Simulation summary

Within DFT-HSE06, Cr5S8 (C2/m) (remark: not the ground state; doubtful: the cells may be in different spin or electronic states, so their differences needn't come from the stated change) is found to have a near-Fermi-level density of states (DOS, window half-width ≈ 0.4 eV) of 0.172 states/eV per atom and a spin polarization P close to the Fermi level of 73.50 %.
Within WC, the RuPt(110) surface (P4/nmm) (3.8 Å slab) (remark: doubtful: it includes the strain energy of another functional's geometry) is found to have a surface formation energy of 2.94 J/m2.
When undoped LiTaO3 (R3c) is measured, the band gap is 4.8 eV (powder, UV-vis diffuse reflectance). Ba_{Ta} in LiNbO3-type LiTaO3 (1 of 8 replaced) was studied in DFT (LDA), where its calculated largest E_g near the Fermi energy equals 2.584 eV and its calculated energy of the lowest unoccupied state relative to the highest occupied state equals 0.335 eV.
Within DFT-PBEsol, the Nb3In(110) surface (P4/mmm) (9.6 Å slab) is found to have a surface formation energy of 1.97 J/m2.
Within HSE03, Pb3SnS4 (C2/m) is found to have a calculated lowest direct bandgap of 0.408 eV.
Within DFT-PBEsol, Pd8AuIn2 (Immm) is found to have a minimum optical phonon frequency ω_min at the Γ point (imaginary modes negative) of 51.92 cm-1.
Pb2Sn2SeTe3 (Cm) was studied in DFT-PBEsol, where its unit cell dimension a equals 7.696 Å, its lattice parameter b equals 4.440 Å, its unit-cell edge length c equals 14.73 Å, its D_calc equals 7.461 g/cm³, its avg. NN distance r_NN equals 3.087 Å and its average nearest-neighbor distance around Te (CN = 6) equals 3.176 Å.
Within DFT (LDA), ordered Al0.5In0.5 (Pmma) is found to have a near-Fermi-level density of states (DOS, window half-width ≈ 0.4 eV) of 0.445 states/eV per atom.
Within DFT-PBEsol, a (110)-oriented film of YbIr (approx. thickness 12 Å, Pd instead of the outermost Ir) (remark: doubtful) is found to have a work function φ of 3.18 eV.
Si_{Ga} (site 2 of 3) in ordered Ga0.375Al0.625Sb (R3m) (16.7% Si substitution) was studied in DFT-HSE06 (remark: doubtful: the cell isn't fully relaxed), where its calculated energy of the lowest unoccupied state relative to the highest occupied state equals 0.000 eV.
ZrSn3S5BrTe2 (P1) (middle pair) was studied in r2SCAN+SOC, where its near-Fermi-level density of states (DOS, window half-width ≈ 0.4 eV) equals 0.245 states/eV per atom.
HfSnS2Te2 (P3m1) was studied in N12, where its near-Fermi-level density of states (DOS, window half-width ≈ 0.4 eV) equals 0.256 states/eV per atom.
Neutral V_{Sb} (site 3 of 3) in InAl3PSb3 (Pmm2) (32 atoms per supercell) was studied in DFT-r2SCAN, where its average outward displacement of the defect's nearest neighbors equals -0.164 Å and its largest displacement of a host atom equals 0.581 Å.
Substitutional vanadium on the Mg site in rock-salt MgO (1 of 27 replaced) was studied in optB86b-vdW+U, where its net spin magnetic moment per cell equals 3.002 Bohr magnetons and its highest spin magnetic moment among all atomic sites equals 2.668 Bohr magnetons.
Y4P3Bi (Pm-3m) was studied in DFT-PBEsol, where its cell volume per atom equals 24.1 Å³ per atom.
In_{Hf} (15-fold site) in Hf5Si3 (P6_3/mcm) (1 of 20 replaced) was studied in DFT-PBEsol, where its near-Fermi-level density of states (DOS, window half-width ≈ 0.4 eV) equals 0.509 states/eV per atom.
HfCoAl (P-62m) was studied in DFT-PBEsol, where its cell volume per atom equals 15.0 Å³ per atom.
A two-dimensional (2D) nanosheet of W2Mo3S6Se4 (Cm) (2-layer stack) was studied in MACE-MPA-0+D3(BJ) (machine-learned potential), where its energy of cleavage equals 0.53 J/m2.
Within HSE03, a neutral vanadium-on-Ti antisite defect in Ti2VC (P6_3/mmc) (32 atoms per supercell) (remark: doubtful: the cells may differ in a second way, such as a distortion that only some of them made, so their differences needn't come from the stated change) is found to have a near-Fermi-level density of states (DOS, window half-width ≈ 0.4 eV) of 0.686 states/eV per atom.
Within MACE-MPA-0 (machine-learned potential), neutral V_{Ni} (site 3 of 3) in CoNi3Cu2Al6 (Amm2) (24-atom cell, μ_i = μ_i(pure element)) is found to have an energy of formation of 1.10 eV.
Mn_{Si} in β-MoSi2 (1 of 18 replaced) was studied in Hartree-Fock (remark: doubtful: the moment doesn't fit the electron count, so bands are partly filled on this k-mesh), where its calculated largest E_g near the Fermi energy equals 0.381 eV and its calculated energy of the lowest unoccupied state relative to the highest occupied state equals 0.000 eV.
the Cd3S2Se(010) surface (Cc) (10.9 Å slab) was studied in DFT-PBEsol, where its EA equals 4.53 eV.
Within GFN1-xTB (tight binding), Se_{S} (site 3 of 4) in TaNb2WS8 (P-6m2) (1 of 32 replaced) (remark: doubtful: the cells may differ in a second way, such as a distortion that only some of them made, so their differences needn't come from the stated change) is found to have a near-Fermi-level density of states (DOS, window half-width ≈ 0.4 eV) of 0.670 states/eV per atom.
Within DFT-PBEsol, the LaPd2GaGe(100) surface (P4/nmm) (6.5 Å slab) is found to have a near-Fermi-level density of states (DOS, window half-width ≈ 0.2 eV) of 0.715 states/eV per atom.